Simulation summary

RhSCl (space group P3m1) by r2SCAN+rVV10 => formation energy per atom -0.79 eV per atom
CrCs₃O₄F (space group I4/mcm, tetragonal), compare: mixture by PBEsol against the same mixture => PBEsol decomposition energy ΔE_decomp (compound minus competing-phase mixture) -3 meV/atom
NiYCaSi₂ (space group C2/m, monoclinic) by r2SCAN => formation energy per atom -0.69 eV per atom
SiO2 (space group I4/mcm) by HSE06 => average volume per atom 13.9 Å^3/atom; vs observed: SiO2 (P3221): volume 13.03 Å³/atom (diffraction)
lithium ferrophosphate (space group Pnma, orthorhombic) by r2SCAN+U => maximum local magnetic moment 3.46 μ_B, magnetization 0.00 T, energetic preference for ferromagnetism over the lowest-lying alternative ordering -13 meV per magnetic atom; vs observed: ordered moment 4.09 μB (olivine, orthorhombic, for Fe, quoted from earlier work), saturation moment per atom 0.6286 μB (orthorhombic olivine, single crystal, in a saturating field, 5 K, pulsed-field magnetization)
Be₂TiC₂ (space group P-3m1, trigonal) by r2SCAN => average volume per atom 8.1 Å^3/atom
anti-K2NiF4-type K₄OBr₂ by r2SCAN+rVV10 => formation energy per atom -1.66 eV per atom
POI2Br (space group P-1) by rev-vdW-DF2 => formation energy per atom -0.58 eV per atom
Al₄Be₄C₅ (space group R3m, rhombohedral) by PBE => crystallographic density Dx 2.76 g/cm3, ΔE vs. competing phases 48 meV/atom, cohesive energy (E_coh) 5.34 eV per atom
LiCuSbO4 (space group Imma) by r2SCAN (remark: the magnetic order is undecided) => maximum local magnetic moment 0.67 μ_B, magnetization 0.15 T, energetic preference for ferromagnetism over the lowest-lying alternative ordering 0.0 meV per magnetic atom
CuNiKP₂ (space group P4/nmm, tetragonal) by r2SCAN => crystallographic density Dx 3.94 g/cm3, cohesive energy (E_coh) 3.63 eV per atom, Fermi-level density of states 0.49 per eV per atom
Ba3Sb2B4Se10 (space group C2) by r2SCAN+rVV10 => net magnetization 0.00 μ_B/atom
manganese(II) chromate (space group Cmcm, orthorhombic) by r2SCAN+U => elastic shear modulus 40 GPa, Young's modulus 98 GPa
lithium gallium sulfide (space group I-42d, tetragonal) by r2SCANh => average volume per atom 20.0 Å^3/atom; vs observed: LiGaS2 (Pna21): volume 19.90 Å³/atom (diffraction)
CoBe₂O₃ (space group Cmc2₁, orthorhombic) by PBE0 => PBE0 band gap 5.81 eV
LiTeF₅ (space group P4/n, tetragonal) by r2SCAN+D4 => average volume per atom 13.5 Å^3/atom